Computed values

Formula	Symmetry	Case	Theory	Remark	Result	experiment
RbAgF₅	#12	-	HSE	doubtful: it relaxed to a cell whose proportions differ from the given one's by over 8%	formation energy -1.4 eV per atom	-
Ti₃Ta₂NbFe₃Ru₃	#35	-	r²SCAN	-	volume 14 Å³ per atom	-
ordered Cd₀.₅Hg₀.₅S₀.₅Te₀.₅	#25	-	MS0	-	volume 30 Å³ per atom	-
Ti₅Cu₃	#229	-	HSE12	-	theoretical band gap 0.0 eV	-
NaCu3O2	P2	-	r²SCAN	-	mean distance from the Na site to its 2 nearest neighbours 2.193 Å	-
PbAl₄Sb₄S	#160	-	GGA-PBEsol	-	theoretical band gap 0.6 eV	-
YScGe	P4/nmm	-	vdW-DF3-opt2	-	formation energy -0.8 eV per atom	-
Mg4SSe2Te	P-4m2	+1.6% uniaxial strain along [110], other dimensions held	GGA-PBEsol	-	static dielectric constant 8	-
SrO₂	#63	+1% biaxial strain in the (001) plane	OFR2	-	energy relative to the unstrained cell 1.226 meV/atom; mean in-plane stress, positive in tension 1.300 GPa	-
ordered Hf₀.₅Zr₀.₅S₂	#164	+1.5% biaxial strain in the (0001) plane	B3PW91	-	theoretical smallest direct gap 2.642 eV	-
Fe6Co4MnNi	C2/m	-	rVV10	doubtful: it includes the strain energy of another functional's geometry	formation energy 0.0 eV per atom	-
PdNiGe	#129	+0.75% biaxial strain in the (110) plane	GGA-PBEsol	-	lowest optical phonon at the zone centre (negative if imaginary) 96.77 cm⁻¹	-
IrRh₅Ni₃	#157	-	DFT-LDA	doubtful: the smearing may have much effect on the result	largest spin moment on one atom 0.000 μB	-
HfPtAg2	I4/mmm	-	MACE-MPA-0 (machine-learned potential)	-	formation energy -0.4 eV per atom	-
ordered Cd₀.₅Zn₀.₅S₀.₅Se₀.₅	#156	-	MS-B86bl	-	theoretical smallest direct gap 1.462 eV	Cd0.5Zn0.5S0.5Se0.5 (wurtzite, P63mc): band gap = 2.45 eV (film, 300 K, optical transmission)
HfZrSe2Te2	Cm	-	rVV10	-	lowest optical phonon at the zone centre (negative if imaginary) 48.85 cm⁻¹	-